| Compound | Space group | System | Method | Result | experiment |
|---|---|---|---|---|---|
| orthorhombic In2ScS4 | Cmmm | - | r²SCAN with the coupling to phonons | r2SCAN electronic specific heat coefficient γ, including any spin-orbit correction 3.02 mJ/(mol K²) | - |
| rhombohedral Ni2ZnSeO6 | R-3 | temperature: 300 | Boltzmann equation in PET-OMat, on a structure that the potential relaxed and DFT didn't | Tr(κ_L)/3 at 300 K (BTE, ML interatomic potential) 4.46 W/(m·K); largest principal value of the lattice thermal conductivity tensor at 300 K (machine learning interatomic potential, phonon BTE) 5.75 W/(m·K); lowest directional lattice thermal conductivity at 300 K from the Boltzmann transport equation with a machine-learning interatomic potential 1.87 W/(m·K); anisotropy factor κ_lat(max)/κ_lat(min) at T = 300 K from the BTE with MLIP force constants 3.07; orientation-averaged phonon thermal conductivity at 300 K excluding phonon-isotope scattering (BTE with MLIP force constants) 4.53 W/(m·K); mean frequency-normalised phonon linewidth at 300 K from MLIP-based Boltzmann transport 2.22 % | - |
| TlNpO4 | P21/c | - | r²SCAN | average volume per atom 16.9 Å³ per atom | - |
| monoclinic Sc4Lu2SiS5 | C2/m | (131) face | r²SCAN | work function Φ 2.86 eV | - |
| BeVF4 | Cmcm | - | r²SCAN+rVV10 | magnetic moment per atom 0.00 μB/atom | - |
| hexagonal NH4Ga3F9 | P63mc | - | GGA-PBEsol | enthalpy of formation -1.95 eV/atom | - |
| fcc gallium | - | - | r²SCAN+rVV10 | average volume per atom 17.6 Å³ per atom | Ga (Cmcm): volume = 18.63 Å³/atom (220 K, diffraction) |
| monoclinic ZnMgSi2P4 | C2 | - | r²SCAN+rVV10 | G-modulus 47 GPa; E-modulus 119 GPa | - |
| hexagonal Nb4ScB6P2 | P-6m2 | - | r²SCAN | average volume per atom 11.3 Å³ per atom | - |
| tetragonal Al2HgSiSb4 | I-42m | - | r²SCAN | magnetic moment per atom 0.00 μB/atom | - |
| cubic PtGeSe | P213 | - | r²SCAN+rVV10 | G-modulus 80 GPa; E-modulus 203 GPa | - |
| tetragonal Cu3Pd4H3 | I4mm | - | r²SCAN+rVV10 | G-modulus 53 GPa; E-modulus 143 GPa | - |
| triclinic ClF8P | P-1 | - | r²SCAN+rVV10 | average volume per atom 12.7 Å³ per atom | - |
| rhombohedral LaCsTe2 | R-3m | (10-11) face | r²SCAN+rVV10 | E_surf 0.47 J/m^2 | - |
| rhombohedral Sc2Ca3S5 | R-3m | - | r²SCAN, from the optical spectrum | Drude plasma frequency 2.35 eV | - |
| tetragonal WIn2N4 | P4122 | - | r²SCAN+rVV10 | average volume per atom 13.0 Å³ per atom | - |
| monoclinic NO3CBF4 | Cm | - | r²SCAN+rVV10 | average volume per atom 12.4 Å³ per atom | - |
| monoclinic Ni(ClO3)2 (nickel chlorate) | P21/c | temperature: 300, mass of: Cl, mass: 79.9 | Boltzmann equation in the hybrid HSE06, with Cl's mass set to 79.9 | phonon ⟨Γ/ω⟩ at 300 K (HSE06, BTE, modified mass for one element) 3.49 %; κ_C/(κ_P + κ_C) at T = 300 K (phonon BTE, HSE06, mass substitution on one element) 12.91 %; HSE06-BTE ratio of four-phonon to total scattering for heat-conducting modes at T = 300 K, with the mass of one atomic species altered 30.4 %; 50% heat accumulation mean free path Λ_50 at 300 K from the Boltzmann transport equation (HSE06, mass substitution on one element) 16.4 nm | - |
| high-pressure δ-vanadium(V) oxide | - | - | r²SCANh | enthalpy of formation -2.42 eV/atom | V2O5 (Pmmn): formation enthalpy = -373 kcal/mol, or -2.31 eV/atom (298 K) |
| orthorhombic ordered Hf0.75Zr0.25B | Pmm2 | (001) face | r²SCAN | E_surf 1.68 J/m^2 | - |
| trigonal BiS (bismuth monosulfide) | P-3m1 | - | vdW-DF-cx | calculated band gap 0.00 eV | - |
| trigonal Mo4Ga3Se11 | P321 | - | r²SCAN+rVV10 | average volume per atom 22.6 Å³ per atom | - |
| cubic Hf3ScN4 | Pm-3m | - | r²SCAN | average volume per atom 11.5 Å³ per atom | - |
| cubic Cd7SiAs6 | P213 | - | r²SCAN+rVV10 | calculated density 6.17 g/cc; signed distance to the hull of all other phases (positive above) 24 meV/atom; energy of cohesion 2.46 eV/atom | - |
| trigonal Ge6W8Mo3As6Te6Se2S14 | P3 | temperature: 300, mass of: Se, mass: 32.1 | Boltzmann equation in r²SCAN+rVV10, with Se's mass set to 32.1 | κ_l,avg (300 K, BTE, r2SCAN, mass of one element modified) 29.59 W/(m·K); direction-averaged κ_L at 300 K without isotope scattering (r2SCAN phonon BTE, modified atomic mass for one element) 36.71 W/(m·K); mean phonon Γ/ω at 300 K (r2SCAN BTE, atomic mass of one species altered) 0.31 %; coherence fraction κ_C/(κ_P + κ_C) at 300 K from r2SCAN BTE calculations with one element's mass modified 2.47 %; four-phonon scattering fraction for heat-carrying modes at 300 K from the Boltzmann transport equation with r2SCAN and an altered atomic mass for one element 5.9 %; Λ_50 at 300 K (phonon BTE, r2SCAN, mass of one element changed) 213.2 nm | - |
| Y2NF2 | P-3m1 | - | r²SCAN+D4 | G-modulus 66 GPa; E-modulus 167 GPa | - |
| rhombohedral Be3Si4CN6 | R3 | - | HSE | calculated minimum vertical gap between the valence and conduction bands 4.77 eV | - |
| TiW6Re3 | R-3m | - | r²SCAN | enthalpy of formation -0.12 eV/atom | - |
| BeZrO3 | R-3c | - | HSE | calculated minimum vertical gap between the valence and conduction bands 6.11 eV; calculated SOC-corrected band gap 5.77 eV; calculated density 4.66 g/cc; signed distance to the hull of all other phases (positive above) 142 meV/atom | - |
| Te7S2 | C2 | - | strained cells' stresses (r²SCAN+rVV10) | longitudinal modulus used as AMSET input 41 GPa | - |
| hexagonal Al4Zr2Ho3 | P63/mcm | - | r²SCAN | calculated density 6.43 g/cc; signed distance to the hull of all other phases (positive above) 117 meV/atom; D(E_F) 0.53 per eV per atom | - |
| monoclinic VNbO4 | P2/c | - | r²SCANh | enthalpy of formation -2.92 eV/atom | - |